Simulation summary

| compound | space group | case | method | volume [Å³/atom] | observed |
|---|---|---|---|---|---|
| BClBrI | P2_1/m | - | rVV10 | 31.2 | - |
| YScPt4Al2 | P-6m2 | - | PET-OMat-S (machine-learned potential) | 18.1 | - |
| NbAsS | Immm | +3% uniaxial strain parallel to [001] | PBEsol | 17.2 | - |
| TiV2 | I4/mmm | - | AM05 | 14.2 | - |
| ordered HfS1.5Se0.5 | Pm | - | rev-vdW-DF2 | 22.8 | - |
| VNi | P21/m | +1.6% uniaxial strain along [010] | LDA | 11.2 | - |
| Cs2AgBiCl6 double perovskite | - | - | HSE06 | 32.4 | volume = 31.43 Å³/atom (293 K, diffraction) |
| Au2Ag3In | P-6m2 | - | SevenNet-l3i5 (machine-learned potential) | 18.9 | - |
| β-MoGe2 | I4/mmm | - | MACE-MPA-0 (machine-learned potential) | 15.7 | MoGe2 (Pnma): volume = 15.65 Å³/atom (diffraction) |
| BaSrCu3O5 | Amm2 | -2% biaxial strain in the (001) plane | PBEsol | 13.5 | - |
| ordered MgS0.5Te0.5 | P3m1 | -2% uniaxial strain parallel to [0001] | r2SCAN | 27.6 | - |
| PdNiSn4 | P4/mmm | - | WC | 21.2 | - |
| KLaSn2O6 | C2/m | - | HSE06 | 18.6 | - |
| TaIr2Cu | I4/mmm | - | PBEsol | 14.3 | - |
| KAuS2 | Pmmm | - | PBEsol | 25.8 | - |
| La6SbAs2Te3 | C2/m | - | N12 | 31.4 | - |
| Be2Ti | P6/mmm | - | HSE06 | 11.2 | - |
| Sn3Pb3S2Se4 | C2 | under biaxial strain of +1% in the (010) plane | N12 | 27.6 | - |
| GaInAl2O6 | P-3m1 | - | r2SCAN | 10.2 | - |
| ordered BaZn0.5Cd0.5 | P4/mmm | - | mBEEF | 37.1 | - |
| HfTi2AlB | P4/mmm | - | LDA | 15.9 | - |
| Ti5VNiPd | Pmm2 | under biaxial strain of +4.5% in the (100) plane | HSE06 | 15.6 | - |
| MgYIr4 | F-43m | - | rVV10 | 18.0 | - |
| NbTaSi2C4 | P3m1 | -0.8% uniaxial strain parallel to [11-20] | PET-OMAD-S (machine-learned potential) | 12.2 | - |
| AlZn3GaSe6 | R3m | - | BEEF-vdW | 24.2 | - |
| CsNbO3 | R3m | - | vdW-DF2 | 16.8 | CsNbO3 (P21/c): volume = 18.67 Å³/atom (diffraction) |
| LaPt2ZnSi2 | P-3m1 | - | PBEsol | 17.7 | - |
| ordered Ta0.4Nb0.6 | Fmmm | - | HSE06 | 18.0 | - |
| CaLaPt4 | Immm | - | r2SCAN+SOC | 22.3 | - |
| ordered Mg0.875Hg0.125O | R-3m | - | r2SCAN | 9.9 | - |
| V2B | I4/mcm | - | optB88-vdW | 10.5 | - |
| Cu2AlBSe4 | I-4 | -1.5% uniaxial strain along [001] | PET-MAD-S 1.6 (machine-learned potential) | 19.2 | - |